First-principles data

formula  space group  case  theory  remark  net spin moment [Bohr magnetons per atom]  expt.
MnTe  No. 194  +0.75% shear strain between [0001] and [1-100]  rSCAN  -  0.00  -
VSn₃S₇Se  No. 156  -  r²SCAN  -  0.09  -
Sr₃Co₈Al  No. 194  -  GGA-PBE  -  0.86  -
RbNiI₃  No. 194  -  GGA-PBE  -  0.40  -
RhCo₂CuAl₂  No. 115  -  GGA-PBE  -  0.56  -
La4AgVO8  Cmmm  -  PBE+U  -  0.00  -
BaFe2SnO6  P4/mmm  -  PW91  -  0.66  -
MnFe₂Pt₂Co₇  No. 25  +4.5% shear strain between [100] and [010]  r²SCAN  -  1.93  -
K2CuMnF6  P4mm  -  r²SCAN  -  0.00  -
antiperovskite Mn₃GaC  No. 221  spins alternating (111) planes  BLYP  -  0.00  Mn3GaC (Pm-3m): saturation moment per atom = 0.6622 μB (powder, in a saturating field, 4.2 K, high-field magnetisation)
cubic perovskite BaRuO3  Pm-3m  at 8 GPa  GGA-PBEsol  -  0.20  BaRuO3 (3C cubic perovskite, Pm-3m) at ambient pressure: saturation moment per atom = 0.16 μB
V₃InO₆  No. 146  spins alternating (10-10) planes  PBE+U  -  0.00  -
Co₅B₂P  No. 140  -  GGA-PBE  -  0.27  -
VHfS₄  No. 12  -  DFT-LDA  -  0.00  -
Sn₂FeNbO₆  No. 123  at 6 GPa  GGA-PBEsol  doubtful  0.24  -
LaMnPS  No. 129  -  PW91  -  0.43  -
Co₃CuIn₂  No. 187  at 12 GPa  GGA-PBEsol  -  0.53  -
BaFeVF₇  No. 5  -  PBE+U  -  0.00  -
WReTe4  P-6m2  at 1 GPa  DFT-LDA  -  0.00  -
magnesiochromite (MgCr₂O₄)  -  -  BLYP  not the ground state  0.86  -
PdNi₂  No. 164  +1% uniaxial strain along [0001]  GGA-PBEsol  doubtful: the run may have ended in a false, metastable or unconverged electronic or spin state  0.00  -
NiAs-type CrAs  -  -  rSCAN  -  1.38  CrAs (zincblende, F-43m): saturation moment per atom = 1.5 μB (film, 300 K, epitaxial on GaAs(001), field in plane, SQUID magnetometry)
FeCoPdNi  Pmmm  +1.2% shear strain between [001] and [100]  GGA-PBEsol  -  1.38  unstrained FeCoPdNi (alloy, Fm-3m): saturation moment per atom = 1.453 μB (50 K, isothermal magnetization)
MnHg₂Ga₂  No. 69  -  GGA-PBE  not the ground state  0.24  -
CdCoO₂  No. 26  -  GGA-PBE  -  0.77  -
MnBi  No. 194  -2.25% biaxial strain in the (11-20) plane  GGA-PBE  -  1.78  MnBi (P63/mmc): net moment = 2.05 μB/atom (at 5 K, by magnetometry, on a single crystal)
HCrO₂  No. 6  +2.4% uniaxial strain along [001], other dimensions held  RPBE  -  0.00  -
MoFe2Al  Fm-3m  on the lattice of CrFe2Al  GGA-PBEsol  -  0.17  -
hcp Ni  -  -  LAK  -  0.73  Ni (Fm-3m): saturation moment per atom = 0.606 μB (at absolute zero)
CoPt₂Cu  No. 166  -  GGA-PBEsol  doubtful  0.55  -
CoPtPdMn  No. 47  -2.4% uniaxial strain along [010], other dimensions held  DFT-LDA  -  0.00  -
cubic CsMnF3  Pm-3m  -  r²SCAN  -  0.00  -